Bi1 Sb1 Se1 Te2 in Cm, monoclinic, neutral vacancy on the antimony sublattice (site 1 of 2), simulation box of 30 atoms by rev-vdW-DF2 (remark: doubtful) → net spin magnetization integrated over the cell 1.045 Bohr magnetons
Br1 Mn1 S2 Sb1 in C2/m, monoclinic, (010)-oriented surface, 3.8 Å thick film by PBEsol → largest local spin magnetic moment μ_spin 4.333 Bohr magnetons
L12 LaPd3 by LDA (remark: doubtful: it includes the strain energy of another functional's geometry) → E_f -0.74 eV/atom
Hf-Ru compound HfRu in Cmmm, orthorhombic, neutral hydrogen interstitial, biaxially strained by -2% in the (110) plane, supercell of 32 atoms, ruthenium-rich by MACE-MPA-0 (machine-learned potential) → E_form 0.20 eV
TiNbO4 (titanium niobium oxide) in Cmmm, orthorhombic by LDA → mean atomic volume 10.8 Å³/atom
MgZnSe2, (11-20) film, about 8 Å thick ({110} on the underlying cubic axes) by PBE → ionization energy 5.96 eV
C2 Hf3 N3 Zr2 in R3m, rhombohedral, tantalum substituting for zirconium (next to 6 N), doped with 16.7% tantalum by WC → near-Fermi-level density of states (DOS, window half-width ≈ 0.4 eV) 0.232 states/eV per atom
ordered Ba0.5Sr0.5HfO3 in Cmmm, orthorhombic by r2SCAN → highest zone-center phonon frequency of the computed cell 801.7 cm-1
Co-Cu-Al compound CoCuAl2 in P4/mmm, tetragonal, neutral antisite copper on the aluminum sublattice, pure-element reservoirs, 32-atom supercell by LDA (remark: doubtful: it includes the strain energy of another functional's geometry) → E_form 1.10 eV
orthorhombic germanium monosulfide in Pnma, orthorhombic, nanosheet, 4 ML by r2SCAN → ionization energy 5.23 eV; vs lab value: GeS (orthorhombic (GeS-type, Pnma)): ionisation energy 5.7 eV (photoemission)
Au in Im-3m, (111) surface, 5.6 Å film by PBEsol → work function 5.41 eV; vs lab value: Au (Fm-3m): work function 5.33 eV (single crystal, (111) face, recommended from several methods)
ordered Sn0.5Ge0.5Se0.5Te0.5 in Pm, monoclinic, neutral antisite selenium on the germanium sublattice (next to 1 Se and 2 Te), pure-element reservoirs, 32-atom supercell by MACE-MPA-0 (machine-learned potential) (remark: doubtful: it includes the strain energy of another functional's geometry) → E_form 0.99 eV
aluminum arsenide (AlAs), silicon substituting for aluminum, 1/16 substitution by PBE0 (remark: doubtful) → net spin magnetization integrated over the cell 0.000 Bohr magnetons, largest local spin magnetic moment μ_spin 0.000 Bohr magnetons
ordered Ba0.5Sr0.5Rh2Ge2 in C2/m, monoclinic by MACE-MPA-0 (machine-learned potential) → E_f -0.77 eV/atom
wurtzite MgTe in P63mc, (11-20) surface, 11.5 Å film by LDA (remark: doubtful: it includes the strain energy of another functional's geometry) → surface formation energy 0.39 J/m²
BeTiB (beryllium titanium boride) in P-6m2, hexagonal, (11-20)-oriented surface, 6.6 Å thick film by PET-OMAD-S (machine-learned potential) → surface formation energy 3.41 J/m²
Sc3Ga2AlN6 (scandium gallium aluminum nitride) in Cm, monoclinic, neutral vacancy on the gallium sublattice (site 1 of 2), simulation box of 36 atoms by PBEsol0 → calculated ε(lowest unoccupied) − ε(highest occupied) 1.809 eV, net spin magnetization integrated over the cell 3 Bohr magnetons, largest local spin magnetic moment μ_spin 0.584 Bohr magnetons
Mg3ZnCd2S3Se3 in P31m by SevenNet-0 (machine-learned potential) → shear modulus (VRH average) 17.67 GPa, E_Hill 47.33 GPa, highest zone-center phonon frequency of the computed cell 284.4 cm-1, alloy formation enthalpy from the P3m1 parent compounds MgZnSSe and MgCdSSe -2.788 meV/atom, isotropic Poisson ratio (VRH) 0.339, isotropic aggregate VP 4.374 km/s
ordered Mg0.5Cd0.25Zn0.25O in Amm2, orthorhombic, (010)-oriented surface, 4.0 Å thick film by PBE → mean nearest-neighbor separation 1.942 angstrom, separation of the film's two opposite outermost atomic planes 2.895 angstrom, shortest nearest-neighbor distance 1.897 angstrom
full-Heusler VMn2Al, (110)-oriented surface, 8.1 Å thick film by PBEsol (remark: doubtful) → mean nearest-neighbor separation 2.423 angstrom, separation of the film's two opposite outermost atomic planes 6.440 angstrom, shortest nearest-neighbor distance 2.346 angstrom
TiNbC2 in P4/mmm, (110) surface, 11.0 Å film by PBEsol → work function 3.85 eV
lanthanum copper oxyselenide (LaCuOSe) in P4/nmm, tetragonal, (100)-oriented surface, 6.0 Å thick film by r²SCAN+D4 → calculated Eg (direct) 1.258 eV; vs lab value: bulk LaCuOSe (P4/nmm): band gap 2.82 eV
SnSi4C5 in I-4 by PBEsol → calculated largest spacing between adjacent energy levels near the Fermi level 1.529 eV, calculated ε(lowest unoccupied) − ε(highest occupied) 1.529 eV
Hf3 S5 Te1, nanosheet by PBEsol (remark: doubtful) → ionization energy 5.21 eV